First-principles data

GGA-PBE run on TiO2 (P42/nmc), on the lattice of ZrO2 finished: computed energy band gap = 1.7 eV [expt.: unstrained TiO2 (anatase, I41/amd): band gap 3.2 eV]
HSE06@PBE run on InTe (C2/m) (remark: doubtful: the step to a band edge, which was taken from another method's bands, may not hold here) finished: computed energy band gap = 0.5 eV [expt.: InTe (I4/mcm): band gap 0.22 eV (polycrystal, optical absorption)]
rev-vdW-DF2 run on shandite Ni₃Sn₂S₂, ε_biax = +0.5% in the (10-10) plane finished: computed energy band gap = 0.0 eV [expt.: unstrained Ni3Sn2S2 (R-3m): band gap 0 eV (metallic, no gap)]
GGA-PBE run on GaAl4As5 (Imm2) finished: computed energy band gap = 1.4 eV
HSE06@PBE run on Zn₂SSe (P-4m2), uniaxial [100] strain of -1% finished: computed energy band gap = 2.7 eV
PBE0 run on InAlAsSb (R3m), -3.6% biaxial strain in the (0001) plane, other dimensions held finished: computed energy band gap = 1.4 eV
PBE0 run on GeHfO₄ (P312) finished: computed energy band gap = 6.9 eV
PBE0@PBE run on Mg₃CdZn₄O₈ (Pm), ε_biax = +3% in the (001) plane finished: computed energy band gap = 3.6 eV